| Crystal | Space group | measured | Functional | Average volume per atom [Å3/atom] |
|---|---|---|---|---|
| NbP | Cmcm | - | PET-OMat-S (machine-learned potential) | 15.5 |
| ZnCu | Pmma | ZnCu (Pm-3m): volume 12.77 Å³/atom (diffraction) | LDA | 11.9 |